First-principles data

rhombohedral CaCu3 intermetallic [R-3m] by HSE06 hybrid DFT -> ΔH_f -0.06 eV per atom
cubic LiBaIrH6 (lithium barium iridium hydride) [F-43m] by DFT (PBEsol) (remark: without LO-TO splitting) -> ω_max(Γ) 2016 1/cm
trigonal Hf2TiSiC4 [P3m1] by DFT (PBEsol) -> B_0 167 GPa
TaMn4Ru [F-43m], +2% biaxial strain in the (111) plane by rVV10 -> computed VBM–CBM gap 0.00 eV
triclinic TaN2F4 [P-1], at the lattice parameters of VN2F4 by rVV10 (remark: without LO-TO splitting) -> ω_max(Γ) 2322 1/cm
monoclinic BaIn2Te2Se2 [C2] by MACE-MPA-0 (machine-learned potential) -> B_0 21 GPa
rhombohedral SrMgZn2 intermetallic [R-3m] by HSE06 hybrid DFT -> DOS within ~0.2 eV of E_F 0.438 states/eV per atom, ⟨v_F⟩ 6.419 10⁵ m/s, Hill shear modulus 17.06 GPa, isotropic Young's modulus in the Voigt–Reuss–Hill (VRH) scheme 43.62 GPa, elastic tensor component C11 76.19 GPa, elastic tensor component C12 24.65 GPa
HfGeO4 [I41/a], +1.2% biaxial strain in the (001) plane by r2SCAN meta-GGA (remark: without LO-TO splitting) -> ω_max(Γ) 780 1/cm
monoclinic SbSBr [C2/m], 2 GPa by r2SCAN+D3(BJ) -> atomic volume 25.3 Å³ per atom [lab value: SbSBr (Pnma) at ambient pressure: volume 26.75 Å³/atom (diffraction)]
tetragonal NbRe3 intermetallic [P42/mmc] by HSEsol+SOC -> DOS within ~0.2 eV of E_F 0.649 states/eV per atom
monoclinic SrCa2Zr3N6 (strontium calcium zirconium nitride) [C2/m] by DFT (PBEsol) -> isotropic aggregate V_P 7.892 km s⁻¹, transverse wave speed c_T in a polycrystalline solid 4.804 km s⁻¹, elastic Debye temperature θ_D 664.5 K
stannite Ag2ZnSnS4, +1.5% biaxial strain parallel to (001) by DFT (PBEsol) (remark: without LO-TO splitting) -> ω_max(Γ) 321 1/cm